Calculations on SrRu<sub>2</sub>Ge<sub>2</sub> (I4/mmm) with r2SCAN meta-GGA yield a volume per atom of 19.3 Å3/atom.
With r2SCAN meta-GGA, we obtain for MgRh<sub>2</sub>Ge<sub>2</sub> (P-3m1) a calculated energy band gap of 0.00 eV.
With r2SCAN meta-GGA, we obtain for a LiIrGa<sub>2</sub>(111) slab (Fm-3m) (remark: on (111), nearest to Ga and Ir) an E<sub>ads</sub>(dissociated H<sub>2</sub>, adjacent fragments, r2SCAN) of -0.26 eV.
Calculations on a schafarzikite-type NiSb<sub>2</sub>O<sub>4</sub>(110) slab with r²SCAN+U yield an E<sub>surf</sub> of 0.35 J/m2.
With r²SCAN+U, we obtain for Mn<sub>8</sub>Sb<sub>16</sub>O<sub>33</sub> (P1) a volume per atom of 16.1 Å3/atom.
Calculations on NbC (P4/mmm) with r2SCAN meta-GGA yield a volume per atom of 11.6 Å3/atom. Experiment gives NbC (Fm-3m) a volume of 11.16 Å³/atom (diffraction).
With r2SCAN meta-GGA, we obtain for In<sub>2</sub>Cr<sub>2</sub>Ti<sub>4</sub>N<sub>5</sub> (P-3m1) an enthalpy of formation of -1.27 eV/atom.
With r2SCAN meta-GGA, we obtain for Na<sub>3</sub>Nb<sub>3</sub>MoO<sub>12</sub> (R-3) an enthalpy of formation of -2.58 eV/atom.
Calculations on Sn<sub>3</sub>BN<sub>3</sub> (P6<sub>3</sub>/m) with HSE06 hybrid DFT yield a calculated smallest direct gap of 0.89 eV.
With r2SCAN meta-GGA, we obtain for Ca2Ir2In (Immm) a net magnetization of 0.00 μB per atom.
Calculations on Cs<sub>4</sub>KAu<sub>4</sub>Br (P4/mmm) with r²SCAN+rVV10 yield a shear modulus of 11 GPa and a Young's modulus of 26 GPa.
With HSE06 hybrid DFT, we obtain for DyAl<sub>3</sub>C<sub>3</sub> (Pbca) (remark: 4f levels left out) a calculated energy band gap of 0.52 eV.